Formula; Space group; System; Functional; Average volume per atom [Å³/atom]; lab value
Ru2PtNiGe4; Pm; -; PBE; 15.1; -
rutile GeO2; P42/mnm; at 15 GPa; r2SCAN+D3(BJ)-ATM; 8.8; GeO2 (P42/mnm) at ambient pressure: volume = 9.26 Å³/atom (diffraction)
FePtNi2; Pmm2; -4.5% biaxial strain in the (001) plane; EAM (force field); 11.4; -
NaNbO3; R3m; -; PBEsol; 12.3; NaNbO3 (Pbcm): volume = 11.88 Å³/atom (diffraction)
MnAl4O7; C2/c; -; PBE+U; 12.1; -
MgZnSiO4; I212121; -; rigid-ion Morse (force field); 11.5; -
MnFeAl2Sn2; P-4m2; -3.6% biaxial strain in the (001) plane; AM05; 15.8; -
Pd3PtGe2Si2; Pm; -; PBE; 15.9; -
InGaAl2N4; Pm; -; BLYP; 12.7; -
Zn2NCl; R3m; -2% biaxial strain in the (0001) plane; PBE+D3; 16.4; -
TaNb2CN2; P-6m2; -; PBEsol; 10.8; -
ordered Mg0.5Zn0.5O; R-3m; -1% biaxial strain in the (0001) plane; rigid-ion Morse (force field); 9.2; -